Calculated properties

Task: estimate the DFT-PBE result for cubic CsO4Cl ((111)-plane biaxial strain: +3.6%).
Answer: volume 22.7 Å³/atom
Experimentally, unstrained CsO4Cl (F-43m) has a volume of 21.01 Å³/atom (diffraction).

Task: estimate the PET-OMat-S (machine-learned potential) result for MgMnSe2 (P-4m2).
Answer: volume 26.3 Å³/atom

Q: What does DFT-PBE give for CoNi3Si4 (Pm)?
A: The volume is 12.1 Å³/atom.

Q: What does DFT-PBEsol give for epsilon-iron monosilicide?
A: The volume is 10.7 Å³/atom.

Q: What does PET-OMat-S (machine-learned potential) give for MnZrO3 (R-3) (+0.8% uniaxial strain along [1-100])?
A: The volume is 12.7 Å³/atom.

Task: estimate the r2SCAN+D4 result for CdI2-type MgI2 (P-3m1).
Answer: volume 34.8 Å³/atom
Experiment gives MgI2 (P-3m1) a volume of 34.18 Å³/atom (150 K, diffraction).

Task: estimate the PET-OMat-S+D3(BJ) (machine-learned potential) result for W2Mo2SeS7 (Cm) ((100)-plane biaxial strain: +1%).
Answer: volume 18.1 Å³/atom

Task: estimate the DFT-PBEsol result for Na3Cl2Br (P-6m2) ((0001)-plane biaxial strain: +1.5%).
Answer: volume 24.2 Å³/atom

Q: What does PET-OMat-S (machine-learned potential) give for TaTiCo6Al4 (Pmm2) (-1% biaxial strain in the (001) plane)?
A: The volume is 12.4 Å³/atom.

Q: What does SevenNet-l3i5 (machine-learned potential) give for In2AsSb (P-4m2) (under an applied pressure of 3 GPa)?
A: The volume is 31.0 Å³/atom.

Task: estimate the PET-MAD-S 1.6 (machine-learned potential) result for SnPbSi2Ge4 (Fmm2) (-1.5% biaxial strain in the (001) plane).
Answer: volume 25.4 Å³/atom

Q: What does MACE-MPA-0 (machine-learned potential) give for HfZrAs4 (Pmn21) ((100)-plane biaxial strain: +3%)?
A: The volume is 19.8 Å³/atom.

Task: estimate the SevenNet-l3i5 (machine-learned potential) result for CoCuGaSb (Pmc21) (-2% biaxial strain in the (001) plane).
Answer: volume 15.6 Å³/atom

Task: estimate the DFT-PBE result for rubidium fluoride (RbF) (P63/mmc).
Answer: volume 28.5 Å³/atom
In the lab, RbF (Fm-3m) shows a volume of 22.43 Å³/atom (diffraction).

Task: estimate the DFT (LDA) result for tantalum metal (Ta) (Im-3m).
Answer: volume 17.3 Å³/atom
In the lab, it shows a volume of 18.01 Å³/atom (diffraction).

Task: estimate the DFT-PBE result for WMoAl10 (P312) (under uniaxial strain of -1% in the [11-20] direction).
Answer: volume 15.4 Å³/atom